Computed values

Within BLYP+D3(BJ), rhombohedral SrCaNCl (R3m, No. 160) is found to have an electron effective mass of 0.61 electron masses.
hexagonal Zr4AlC2As (P-6m2, No. 187) was studied in DFT-r2SCAN, where its formation energy equals -0.96 eV per atom.
Within DFT-PBEsol, monoclinic PbCd2ZnSe4 (Pm, No. 6) (+2.4% (001) biaxial strain, out-of-plane dimension fixed) is found to have a lowest optical phonon at the zone centre (negative if imaginary) of 22.09 cm⁻¹.
Within HISS, epsilon-Ti2N (P4_2/mnm, No. 136) is found to have a density of states within about 0.2 eV of the Fermi level of 0.338 states/eV per atom.
AgCNS (C2/c) (+4.5% shear strain between [010] and [100]) was studied in DFT-PBEsol, where its mean distance to the nearest neighbour equals 1.524 Å, its shortest distance from Ag to its first shell of neighbours equals 2.088 Å and its longest distance from Ag to its first shell of neighbours equals 2.113 Å.
trigonal In3BN3P (P3m1, No. 156) was studied in DFT-r2SCAN (remark: without LO-TO splitting), where its highest zone-center phonon equals 919 cm⁻¹.
hexagonal Ca3AlAsO3 (P6_3/mmc, No. 194) was studied in r2SCAN+D4, where its hole mass (harmonic mean over directions) equals 0.602 m_e.
tetragonal CaMg2Ga2 (I4/mmm, No. 139) was studied in DFT-r2SCAN, where its lowest optical phonon at the zone centre (negative if imaginary) equals 101.2 cm⁻¹.
Within DFT-HSE06, cubic Nb6RhPt (Pm-3, No. 200) is found to have a formation energy of -0.46 eV per atom.
Ge4STe3 (C2/m) was studied in DFT-r2SCAN (remark: doubtful: the gap is so narrow that the bands may be inverted), where its hole mass (harmonic mean over directions) equals 0.078 m_e.
Within DFT-PBEsol, orthorhombic TiTa3Si2 (Fmm2, No. 42) (+1.5% (001) biaxial strain, out-of-plane dimension fixed) is found to have a lowest optical phonon at the zone centre (negative if imaginary) of 106.9 cm⁻¹.
rhombohedral Zn3GaAlO6 (R3m, No. 160) was studied in HISS, where its volume equals 10.7 Å³ per atom.
Pd (Fm-3m) (+0.75% biaxial strain in the (111) plane) was studied in DFT-HSE06, where its calculated band gap equals 0.00 eV. As measured, unstrained Pd (Fm-3m) has a band gap of 0 eV (a metal, no gap).
monoclinic BaC2N2S2 (C2/c, No. 15) was studied in DFT-PBEsol, where its volume equals 21.1 Å³ per atom. As measured, it has a volume of 21.29 Å³/atom (diffraction).
trigonal ScMoSnN (P-3m1, No. 164) was studied in DFT-PBEsol, where its volume equals 15.5 Å³ per atom.
trigonal W4S3Se5 (P3m1, No. 156) (biaxial ε∥ = +2.4%, (0001) plane) was studied in rVV10, where its energy relative to the unstrained cell equals 15.96 meV/atom and its mean in-plane stress, positive in tension equals 5.056 GPa.
rhombohedral Cd2Zn3STe4 (R3m, No. 160) was studied in DFT-PBEsol, where its bulk modulus equals 48 GPa.
Within MACE-MPA-0 (machine-learned potential), monoclinic Cs2Zn2AsP (C2/m, No. 12) is found to have a shear modulus (Hill average) of 21.09 GPa, a Young's modulus (Hill average) of 51.44 GPa, a highest zone-centre vibration of the computed cell of 275.9 cm⁻¹, an energy of mixing from CsZnP and CsZnAs in the P63/mmc structure of 1.643 meV/atom, a Poisson's ratio (Hill average) of 0.220 and a longitudinal speed of sound in a polycrystal of 3.606 km/s.
Within PET-OMat-S (machine-learned potential), VWNbC3 (Imm2) is found to have a volume of 10.4 Å³ per atom.
tetragonal Sc2RuZn2 (I4/mmm, No. 139) was studied in DFT-PBEsol, where its shear modulus (Hill average) equals 56.93 GPa, its Young's modulus (Hill average) equals 144.8 GPa, its elastic constant C11 equals 199.1 GPa, its elastic constant C12 equals 58.63 GPa, its elastic constant C13 equals 78.20 GPa and its elastic constant C33 equals 132.1 GPa.
Within vdW-DF-C09, tetragonal Sc2CrN3 (I4/mmm, No. 139) (constrained to the Sc2TiN3 lattice) is found to have a magnetic moment of 0.46 μB per atom.
orthorhombic CaIrRh (Imma, No. 74) (constrained to the SrIrRh lattice) was studied in DFT-HSE06, where its density of states within about 0.2 eV of the Fermi level equals 0.556 states/eV per atom.
tetragonal BeHg4S5 (I-4, No. 82) was studied in PET-OMAD-S+D3(BJ) (machine-learned potential) (remark: without LO-TO splitting), where its highest zone-center phonon equals 528 cm⁻¹.
Within r2SCAN+rVV10, rhombohedral VCr3S6 (R-3, No. 148) (remark: not the ground state) is found to have a hole mass (harmonic mean over directions) of 1.005 m_e and a largest spin moment on one atom of 2.918 μB.
monoclinic Cd3Zn3S2Te4 (Cm, No. 8) (biaxial ε∥ = +1.5%, (001) plane) was studied in DFT-HSE06, where its lowest optical phonon at the zone centre (negative if imaginary) equals 28.47 cm⁻¹.
Within DFT-PBEsol, rhombohedral PbCaS2 (R-3m, No. 166) is found to have a static dielectric constant of 26.6.
double perovskite MgLa2GeO6 was studied in DFT-PBEsol, where its lowest optical phonon at the zone centre (negative if imaginary) equals 23.71 cm⁻¹.
Within PBEsol on HSE06 bands+SOC, tetragonal Mg3BN3 (P4/mmm, No. 123) (biaxial ε∥ = +0.8%, (001) plane) is found to have an electron mobility at 300 K (mean over directions) of 166.9 cm²/(V s), an electron mobility at 300 K (in the strained plane, on average) of 200.1 cm²/(V s) and an electron mobility at 300 K (normal to the strained plane) of 100.4 cm²/(V s).
tetragonal Pb3SnSeTe3 (P4/mmm, No. 123) (biaxial ε∥ = +2%, (001) plane) was studied in GAM, where its energy relative to the unstrained cell equals 6.842 meV/atom and its mean in-plane stress, positive in tension equals 1.510 GPa.
Within DFT-PBEsol, orthorhombic CdZn2OTe2 (Imm2, No. 44) is found to have a density of states within about 0.4 eV of the Fermi level of 0.074 states/eV per atom and a highest zone-centre vibration of the computed cell of 350.0 cm⁻¹.
Within rev-vdW-DF2, trigonal Ti3MoGe2 (P-3m1, No. 164) (remark: doubtful: it includes the strain energy of another functional's geometry) is found to have a formation energy of -0.48 eV per atom.
Zr2Ga (P63/mmc) was studied in DFT-HSE06, where its volume equals 19.9 Å³ per atom. In the lab, Zr2Ga (I4/mcm) shows a volume of 20.39 Å³/atom (diffraction).